Computed values

compound & symmetry & system & theory & remark & result & measured \\
\hline
Li$_3$AlH$_6$ & R$\bar{3}$ & uniaxial [0001] strain of +3% & PBE+D3(BJ) & - & theoretical min. direct gap 3.858 eV & - \\
NiCu$_7$ & Cmmm & 4 GPa & GFN1-xTB (tight binding) & - & mean atomic volume 13.0 Å³/atom & - \\
MnCoNiSi & F$\bar{4}$3m & - & DFT (r2SCAN) & - & average DOS within approximately ±0.2 eV of the Fermi level 0.348 states/eV per atom; average Fermi velocity 5.232 10⁵ m/s; spin polarization around the Fermi energy -7.66 %; maximum atom-resolved spin moment 3.655 μB & - \\
InTe & I4/mcm & - & DFT-PBE & without LO-TO splitting & top zone-centre optical mode 176 1/cm & - \\
Ru$_2$Cl$_3$I$_3$ & Amm2 & - & DFT (r2SCAN) & - & average DOS within approximately ±0.2 eV of the Fermi level 0.667 states/eV per atom & - \\
Ge$_5$C$_3$ & Amm2 & 15 GPa & vdW-DF & - & theoretical E$_g$ 0.00 eV & - \\
WZ AlAs & - & - & PBEsol0 & - & theoretical min. direct gap 3.135 eV & AlAs (F-43m): smallest direct gap 3.1 eV (0 K, at zone centre) \\
PtSe$_2$ & - & two-dimensional (2D) nanosheet & DFT-PBEsol & - & mean in-plane stiffness (2D Young's modulus) 67.75 N/m & - \\
LaSO & Cmce & -0.75% equibiaxial strain in (001) & DFT-PBEsol & - & mean atomic volume 18.7 Å³/atom & unstrained LaSO (Cmce): volume 19.43 Å³/atom (diffraction) \\
molybdenum rhenium sulfide (Mo3ReS8) & Pmm2, orthorhombic & -3% (010) biaxial strain, out-of-plane dimension fixed & PBE+D3(BJ) & - & mean distance to the closest neighbouring atom 2.379 Å; minimum first-shell coordination distance d$_{min}$ of S 2.367 Å; distance from S to its farthest first-shell neighbor 2.415 Å & - \\
SnSi$_4$Ge$_5$ & I$\bar{4}$m2 & - & DFT-PBEsol & - & mean atomic volume 22.5 Å³/atom & - \\
HgLiTe & Pnma & - & DFT-PBEsol & - & theoretical E$_g$ 0.00 eV & - \\